Computed values

compound; symmetry; system; theory; ΔEf [eV atom⁻¹]; observed
Ti2SiO6; Pnma; -; r2SCAN; -3.2; -
CuAlS2; P-4m2; no spin; r²SCAN+rVV10; -1.0; -
MoS; Pm; -; r²SCAN+rVV10; -0.7; -
AlTiSe3; R3m; -; r²SCAN+rVV10; -1.1; -
hexagonal DyFeO3; P63cm; -; r2SCAN; -2.8; DyFeO3 (Pnma): formation enthalpy -1379 kJ/mol (compiled experimental thermochemistry)
Ti5As2; P21/m; -; r²SCAN+rVV10; -0.8; -
Mg2BeO3; Cmc21; -; r2SCAN; -2.9; -
B2SeS2; P21/c; -; r²SCAN+rVV10; -0.4; -
SrCaVWO6; P-1; -; HSE06; -2.7; -
Cs4(CN)Cl3; Aem2; -; r2SCAN; -1.6; -
Sr4Y4Mn2Fe2GaZr3O24; Cc; -; r2SCAN; -3.1; -
MnTcO4; Cmmm; -; r2SCAN; -1.8; -
Ti3Te7; C2/m; -; r²SCAN+rVV10; -0.7; -
TaReSe3; Pm; no spin; r²SCAN+rVV10; -0.5; -
Lu4O5; P-3; -; r2SCAN; -3.5; -
GaTiN2; P2/m; -; r2SCAN; -0.9; -
MgPdW2O8; P42/mmc; -; r2SCAN; -2.1; -
ScIr3B; Pm-3m; -; r2SCAN; -0.7; -
Ba2MgMoO6; Fm-3m; -; r2SCAN; -2.9; -
Mn4TiTc3O12; R3c; -; r²SCAN+U; -2.1; -
CaMnHf2Se6; R-3m; -; r2SCAN; -1.3; -
OsSb2O7; P21/c; -; r²SCAN+rVV10; -1.4; -
Cu3InO3; P2/c; -; r2SCAN; -0.9; -
Mn3Co3Si2; Pn-3m; -; r2SCAN; -0.4; -
Y2Cu3As4; P4/nmm; -; r²SCAN+rVV10; -0.8; -
Fe2P-type Pd2Ge; -; -; r2SCAN; -0.5; -
V2O5; P21/m; -; r²SCAN+U+rVV10; -2.2; V2O5 (Pmmn): formation enthalpy -373 kcal/mol (298 K)
FrK2As; P63cm; -; r2SCAN; -0.4; -
HfMoO5; P21/c; -; r²SCAN+rVV10; -2.8; -
MgCoCuSn; F-43m; -; r2SCAN; 0.0; -
NiMoO3; R3c; -; r²SCAN+U; -1.6; -
Y2RuO5; P42/m; -; r2SCAN; -2.8; -